Calculated properties

(110) thortveitite-type YPS surface, 5.4 Å slab / PBEsol / surface energy: 1.14 J/m2
CSi2N4 in P21/m / PBEsol / lattice constant a: 7.194 Å / lattice constant b: 2.757 Å / lattice constant c: 7.288 Å / density: 3.273 g/cm³ / mean distance to the nearest neighbour: 1.576 Å / β of the conventional cell: 119.3 °
(10$\bar{1}$0) HfTi$_{2}$N$_{3}$ surface in P$\bar{3}$m1, 5.3 Å slab / MACE-MPA-0 (machine-learned potential) / surface energy: 2.60 J/m2
LuScSbBi, slab model of the (11$\bar{2}$0) surface, approx. thickness 9 Å, P instead of the outermost Bi / HSEsol / electron affinity: 3.78 eV
copper monoxide in P6$_{3}$mc / LDA / computed band gap: 0.00 eV
α-stannous selenide in Pnma / LDA / computed band gap: 0.48 eV [experiment: band gap = 0.99 eV (orthorhombic (GeS-type, Pnma), single crystal, 20 K, x-polarised optical absorption)]
(100) dibismuth triselenide surface in Pnma, 17.5 Å slab / r²SCAN / ionization potential: 5.39 eV
indium monoantimonide in P4/nmm, two-dimensional crystal, number of layers: 4 / PBE / work function: 4.67 eV [experiment: InSb (F-43m): work function = 4.77 eV (300 K, photoelectric emission)]
MgCd$_{3}$SSe$_{3}$ in R3m / SevenNet-l3i5 (machine-learned potential) / elastic constant C44: 13.72 GPa / Poisson's ratio (Hill average): 0.348 / longitudinal speed of sound in a polycrystal: 3.824 km/s / transverse speed of sound in a polycrystal: 1.846 km/s / elastic Debye temperature: 202.8 K
Cd$_{2}$Hg$_{2}$S$_{3}$Se in Pmm2 / r²SCAN / shear modulus (Hill average): 15.18 GPa / Young's modulus (Hill average): 41.82 GPa / Poisson's ratio (Hill average): 0.378 / longitudinal speed of sound in a polycrystal: 3.520 km/s / transverse speed of sound in a polycrystal: 1.560 km/s / elastic Debye temperature: 175.4 K
In$_{2}$ScAlO$_{4}$ in P$\bar{3}$m1, Al$_{\mathrm{Sc}}^{×}$ center, supercell size: 32 atoms, reference: pure elements / r²SCAN / formation energy: 1.26 eV
CaMg$_{2}$Bi$_{2}$ in P$\bar{3}$m1 / PBEsol / volume: 29.5 Å³/atom [experiment: volume = 29.57 Å³/atom (173 K, diffraction)]
TiO2(B) in C2/m, (001) surface, 18.8 Å film / PBEsol / electron affinity: 4.44 eV [experiment: TiO2 (rutile, P42/mnm): electron affinity = 3.9 eV (approximate)]
(110) zinc-blende Si$_{0.5}$Ge$_{0.5}$ surface, 5.9 Å thick hydrogen-passivated film / PET-MAD-S 1.6 (machine-learned potential) / surface energy relative to the bulk and H2 molecules: 0.318 J/m²
ordered Hf$_{0.5}$Ti$_{0.5}$O$_{2}$ in P2/c, Bi$_{\mathrm{Ti}}$ center, Bi doping level: 25% / r²SCAN (remark: doubtful) / computed widest gap near the Fermi level: 1.329 eV [experiment: Hf0.5Ti0.5O2 (orthorhombic, Pbcn): optical gap = 3.42 eV (nanostructure, nanocrystalline sputtered film, allowed indirect transition, optical transmission)]
(010) diniobium pentoxide surface in Pmmn, 6.4 Å slab / PBEsol / mean distance to the nearest neighbour: 1.870 Å / distance between the film's outermost nuclei: 4.574 Å / shortest distance between two atoms: 1.821 Å
YAlO3 in Pnma, (100) surface, 8.0 Å film / revPBE / computed smallest direct gap: 3.575 eV
(100) Au$_{3}$CuSn$_{4}$ surface in C2/m, 5.4 Å slab / PBEsol / work function: 4.57 eV
(100) LaSi$_{2}$NbO$_{8}$ surface in I$\bar{4}$m2, 7.0 Å slab / PBE / surface energy: 0.38 J/m2
HfMoN$_{2}$ in P$\bar{6}$m2, V$_{\mathrm{Mo}}^{×}$ center, supercell size: 32 atoms, reference: pure elements / PET-MAD-S 1.6 (machine-learned potential) / formation energy: -0.94 eV
InMnPCl in R3m, two-dimensional crystal, number of layers: 2 / rev-vdW-DF2 / mean distance to the nearest neighbour: 2.552 Å / height between the outermost atoms: 13.91 Å / mean spacing of the layers: 8.562 Å
CaMn$_{2}$Si$_{4}$O$_{12}$ in C2, V$_{\mathrm{O}}^{×}$ center (site 2 of 6), 38-atom supercell / HSE06 / net spin moment of the cell: 16 μB / largest spin moment on one atom: 3.318 μB
(11$\bar{2}$0) rosiaite-type calcium metaantimonate surface, 10.5 Å slab / PBE (remark: doubtful: it includes the strain energy of another functional's geometry) / surface energy: 1.25 J/m2
LaNiSi in I41md, (110) surface, 7.3 Å film / r²SCAN / surface energy: 1.20 J/m2